LiCa3OsO6 (R-3c): theory against experiment

Volume. Calculations give 11.38 Å³/atom with DFT (LDA), 12.04 Å³/atom with rev-vdW-DF2, 12.98 Å³/atom with vdW-DF2, 11.91 Å³/atom with r2SCAN+D3, 11.94 Å³/atom with r2SCAN+rVV10, 11.84 Å³/atom with DFT-PBEsol, 12.09 Å³/atom with DFT-HSE06, 12.01 Å³/atom with optB86b-vdW, 12.37 Å³/atom with DFT-PBE, 12.39 Å³/atom with rVV10, 12.08 Å³/atom with DFT-r2SCAN, 11.64 Å³/atom with HSE06+D3, 11.92 Å³/atom with AM05 and 12.09 Å³/atom with PBE0. Experiment gives 12.17 Å³/atom (290 K, diffraction).

Lattice constant a. Calculations give 9.187 Å with DFT-PBEsol, 9.252 Å with DFT-r2SCAN, 9.332 Å with DFT-PBE, 9.066 Å with DFT (LDA), 9.241 Å with rev-vdW-DF2, 9.398 Å with BEEF-vdW, 9.237 Å with r2SCANh, 9.203 Å with vdW-DF-cx, 9.236 Å with revPBE+D3, 9.264 Å with DFT-HSE06, 9.233 Å with MS2, 9.432 Å with revPBE, 9.263 Å with PBE0 and 9.15 Å with HSE06+D3. Experiment gives 9.274 Å (290 K, diffraction).

Lattice constant c. Calculations give 10.74 Å with DFT-r2SCAN, 10.69 Å with DFT-PBEsol, 10.72 Å with AM05, 10.91 Å with BLYP, 10.74 Å with PBE0, 10.72 Å with SCAN, 10.74 Å with DFT-HSE06, 10.7 Å with r2SCAN+D3, 10.7 Å with revPBE+D3, 10.82 Å with DFT-PBE, 10.71 Å with PBE+D3, 10.69 Å with r2SCAN0, 10.55 Å with DFT (LDA) and 10.97 Å with vdW-DF2. In the lab it is 10.78 Å (290 K, diffraction).